With r²SCAN, we obtain for hexagonal La1 Pd2 Rh3 (space group P6/mmm, no. 191) a bulk modulus of elasticity of 162 GPa.
Calculations on triclinic Ge1 Se1 Te1 (space group P1, no. 1) with r2SCAN+rVV10 yield a bulk modulus of elasticity of 15.8 GPa.
Calculations on hexagonal bismuth oxide (Bi₂O₃) (space group P6₃mc, no. 186) with r²SCAN yield a bulk modulus of elasticity of 80.4 GPa. Experiment gives Bi2O3 (alpha, monoclinic, P21/c) a bulk modulus of 85.4 GPa (powder, 300 K, high-pressure synchrotron XRD).
Calculations on stibiocolumbite (NbSbO₄) with r²SCAN yield a bulk modulus of elasticity of 70.9 GPa.
Calculations on monoclinic Ca1 O12 Sr3 Ti4 (space group C2, no. 5) with r²SCAN yield a bulk modulus of elasticity of 165 GPa.
With r²SCAN, we obtain for tetragonal Bi1 Co2 Zr5 (space group I4/mcm, no. 140) a bulk modulus of elasticity of 90.4 GPa.
Calculations on rhombohedral C4 Zr5 (space group R-3m, no. 166) with r²SCAN yield a bulk modulus of elasticity of 173 GPa.
With r2SCAN+rVV10, we obtain for monoclinic O8 P2 Sn1 Ti1 (space group P2₁/m, no. 11) a bulk modulus of elasticity of 47.7 GPa.
With r²SCAN, we obtain for monoclinic lanthanum dititanate (La₂Ti₂O₇) (space group P2₁, no. 4) a bulk modulus of elasticity of 137 GPa.
Calculations on hexagonal Cd2 Y1 (space group P6/mmm, no. 191) with r²SCAN yield a bulk modulus of elasticity of 60.0 GPa.
Calculations on orthorhombic Ag1 S4 Sn1 Ti1 (space group Imma, no. 74) with r²SCAN yield a bulk modulus of elasticity of 72.8 GPa.
Calculations on orthorhombic Li1 O2 Ru1 (space group Pnnm, no. 58) with r²SCAN yield a bulk modulus of elasticity of 213 GPa.
With r²SCAN, we obtain for AgP4N7 (space group Pmn21) a bulk modulus of elasticity of 113 GPa.
Calculations on triclinic Ba1 Si1 Te3 (space group P-1, no. 2) with r2SCAN+rVV10 yield a bulk modulus of elasticity of 18.1 GPa.
With r²SCAN, we obtain for tetragonal Pd1 Sc4 Zr1 (space group P4/mmm, no. 123) a bulk modulus of elasticity of 71.8 GPa.
With r²SCAN, we obtain for rhombohedral Ba1 K4 O18 V6 (space group R3c, no. 161) a bulk modulus of elasticity of 28.3 GPa.